DFT results

compound; space group; system; experimental value; functional; result
Sr3Y4O9; R3; -; -; r2SCAN+rVV10; "modulus of rigidity (G) 51 GPa; E-modulus 134 GPa"
zircon-type scandium vanadate; -; -; bulk modulus = 178 GPa (zircon, 300 K, high-pressure powder XRD); r²SCAN; B0 164 GPa
MnZnGe; Cmcm; (001) surface; -; r²SCAN; workfunction 4.22 eV
Hf2CoAs; P21/m; -; -; r²SCAN; average volume per atom 17.1 Å3/atom